Simulation summary

When ZrPtSn (F-43m) is calculated with DFT-r2SCAN, the cell volume per atom is 21.6 Å³/atom. When TlSbO2 (I-4) is calculated with DFT-r2SCAN, the cell volume per atom is 19.9 Å³/atom. When K2Hf3O6(O2) (Pmmn) is calculated with r²SCAN0, the cell volume per atom is 17.3 Å³/atom. We ran r²SCAN+rVV10 on AcInGa (P63mc) and found that its cell volume per atom is 28.8 Å³/atom. When HfTa2Nb5 (P4/mmm) is calculated with DFT-r2SCAN, the cell volume per atom is 18.5 Å³/atom. When LaNiSb (F-43m) is calculated with DFT-r2SCAN, the cell volume per atom is 24.0 Å³/atom. We ran DFT-r2SCAN on Ni3Ga2Al (P212121) and found that its cell volume per atom is 12.1 Å³/atom. We ran r²SCAN+U on Ni2(AsO4)Cl (I41/amd) and found that its cell volume per atom is 13.4 Å³/atom. We ran r²SCAN+rVV10 on CuGaSi2As4 (I-4) and found that its cell volume per atom is 20.8 Å³/atom. When Tl2Zn3Te4 (P-3m1) is calculated with DFT-r2SCAN, the cell volume per atom is 31.1 Å³/atom. We ran DFT-r2SCAN on ReRuP (Pnma) and found that its cell volume per atom is 13.2 Å³/atom. We ran DFT-r2SCAN on CaMg2(CO3)3 (Cc) and found that its cell volume per atom is 10.5 Å³/atom. We ran DFT-r2SCAN on HfGeBr3Cl3 (R3) and found that its cell volume per atom is 29.8 Å³/atom. When Nb3TeIBr3Cl3 (P-3m1) is calculated with r²SCAN+rVV10, the cell volume per atom is 26.7 Å³/atom. We ran DFT-r2SCAN on KGa(CN2)2 (I4/mcm) and found that its cell volume per atom is 15.3 Å³/atom. When Mn2FeCo2 (I4/mmm) is calculated with DFT-r2SCAN, the cell volume per atom is 12.1 Å³/atom. When AgInSi2AsP3 (P1) is calculated with DFT-r2SCAN, the cell volume per atom is 21.4 Å³/atom. We ran DFT-r2SCAN on W23Si44Bi8As2 (P4/mmm) and found that its cell volume per atom is 15.7 Å³/atom. When DyScSe3 (Pnma) is calculated with r²SCANh, the cell volume per atom is 24.1 Å³/atom. We ran DFT-r2SCAN on LiAl2VN4 (P2/m) and found that its cell volume per atom is 8.3 Å³/atom. When TlBr3 (Cccm) is calculated with DFT-r2SCAN, the cell volume per atom is 34.6 Å³/atom. When YInSe2 (R-3m) is calculated with r²SCAN+rVV10, the cell volume per atom is 28.0 Å³/atom. We ran DFT-r2SCAN on La4Ir2Sn3Ge2 (C2/m) and found that its cell volume per atom is 25.7 Å³/atom. When AgCd (Pm-3m) is calculated with r²SCAN+rVV10, the cell volume per atom is 18.3 Å³/atom. When it is measured, the volume is 18.46 Å³/atom (diffraction). We ran r²SCAN+rVV10 on Ag2Mo3Te6 (C2/m) and found that its cell volume per atom is 23.9 Å³/atom. We ran r²SCAN+rVV10 on PtSeS (P3m1) and found that its cell volume per atom is 19.8 Å³/atom. When AgZn2BO4 (I-42m) is calculated with DFT-r2SCAN, the cell volume per atom is 10.4 Å³/atom. When mitrofanovite Pt3Te4 (R-3m) is calculated with r²SCAN+D4, the cell volume per atom is 23.8 Å³/atom. In experiments on it, the volume is 23.21 Å³/atom (diffraction). We ran r²SCAN+rVV10 on Cs6Ta5ReOCl4F30 (P1) and found that its cell volume per atom is 19.1 Å³/atom. When Li2IrAs (F-43m) is calculated with DFT-r2SCAN, the cell volume per atom is 13.0 Å³/atom. We ran optB86b-vdW on MoTeSe (P63mc) and found that its cell volume per atom is 22.8 Å³/atom. We ran DFT-r2SCAN on BaLa2Si2O8 (C2/c) and found that its cell volume per atom is 13.2 Å³/atom.